Simulation summary

With DFT-r2SCAN, we obtain for Ru3Pt (P-6m2) a resistivity from phonons at 300 K (in the basal plane) of 9.448 μΩ cm, a resistivity from phonons at 300 K (along c) of 17.53 μΩ cm, an electron-phonon coupling constant λ of 0.423 and an electrons' mean free path at 300 K of 6.358 nm.

Calculations on rock-salt hafnium monocarbide (No. 225) (+2% (001) biaxial strain, out-of-plane dimension fixed) with DFT-PBEsol yield a resistivity from phonons at 300 K (in the basal plane) of 16.11 μΩ cm, a resistivity from phonons at 300 K (along c) of 15.06 μΩ cm, an electron-phonon coupling constant λ of 0.207 and an electrons' mean free path at 300 K of 20.16 nm. Experimentally, unstrained HfC (Fm-3m) has a resistivity of 37 μΩ cm (298 K). Experimentally, unstrained HfC (rock salt, Fm-3m) has a resistivity of 45 μΩ cm.

With DFT-r2SCAN, we obtain for PtLi (No. 187) a resistivity from phonons at 300 K (in the basal plane) of 3.202 μΩ cm, a resistivity from phonons at 300 K (along c) of 11.97 μΩ cm, an electron-phonon coupling constant λ of 0.203 and an electrons' mean free path at 300 K of 25.85 nm.

Calculations on AuGa2 (Fm-3m) (-1.5% uniaxial strain along [001]) with DFT-PBEsol yield a resistivity from phonons at 300 K (in the basal plane) of 9.309 μΩ cm, a resistivity from phonons at 300 K (along c) of 9.842 μΩ cm, an electron-phonon coupling constant λ of 0.512 and an electrons' mean free path at 300 K of 11.57 nm. Experiment gives unstrained AuGa2 (Fm-3m) a resistivity of 12.9 μΩ cm (293 K, quoted from Jan and Pearson) and a resistivity of 13 μΩ cm (295 K, quoted from Jan et al.). Experiment gives unstrained AuGa2 (fluorite, Fm-3m) an electron–phonon coupling constant of 0.442 (single crystal, by McMillan's formula, from measured Tc, assuming mu* = 0.1).

With DFT-PBEsol, we obtain for WC-type tantalum arsenide (remark: doubtful) a resistivity from phonons at 300 K (in the basal plane) of 31.71 μΩ cm, a resistivity from phonons at 300 K (along c) of 12.76 μΩ cm, an electron-phonon coupling constant λ of 0.061 and an electrons' mean free path at 300 K of 32.17 nm. Experimentally, TaAs (I41md) has a resistivity of 35 μΩ cm (single crystal, 300 K).

Calculations on Be (beryllium) (No. 194) (-1.2% uniaxial strain parallel to [0001]) with DFT-r2SCAN yield a resistivity from phonons at 300 K (in the basal plane) of 2.804 μΩ cm, a resistivity from phonons at 300 K (along c) of 3.690 μΩ cm, an electron-phonon coupling constant λ of 0.172 and an electrons' mean free path at 300 K of 67.55 nm. Measurements on unstrained Be (P63/mmc) find a resistivity of 3.38 μΩ cm (single crystal, in the basal plane, 300 K, total resistivity, 99.9+% pure) and an electron–phonon coupling constant of 0.23 (by McMillan's formula, from Tc and Debye temperature, mu* = 0.1). Measurements on unstrained Be (hexagonal, P63/mmc) find a resistivity of 3.58 μΩ cm (single crystal, along c, 273 K).

Calculations on alpha-magnesium metal ((0001) biaxial strain, ε = +1.5%) with DFT-PBEsol yield a resistivity from phonons at 300 K (in the basal plane) of 4.226 μΩ cm, a resistivity from phonons at 300 K (along c) of 3.843 μΩ cm, an electron-phonon coupling constant λ of 0.258 and an electrons' mean free path at 300 K of 24.61 nm. When unstrained Mg (P63/mmc) is measured, the resistivity is 3.94 μΩ cm (single crystal, along c, 300 K) and the electron–phonon coupling constant is 0.28 (point-contact (transport-like) lambda, free-electron model, point-contact spectroscopy). When unstrained Mg (hexagonal, P63/mmc) is measured, the resistivity is 4.5 μΩ cm (single crystal, in the basal plane, 298 K).

Calculations on face-centered cubic titanium ((111) biaxial strain, ε = -0.8%) with DFT-r2SCAN yield a resistivity from phonons at 300 K (in the basal plane) of 38.83 μΩ cm, a resistivity from phonons at 300 K (along c) of 38.74 μΩ cm, an electron-phonon coupling constant λ of 1.135 and an electrons' mean free path at 300 K of 1.709 nm. Experimentally, unstrained Ti (P63/mmc) has a resistivity of 48 μΩ cm (single crystal, along c, 273 K) and an electron–phonon coupling constant of 0.38 (empirical, from tunnelling, Tc and specific heat). Experimentally, unstrained Ti (α, hexagonal close-packed, P63/mmc) has a resistivity of 45.35 μΩ cm (single crystal, in the basal plane, 298 K).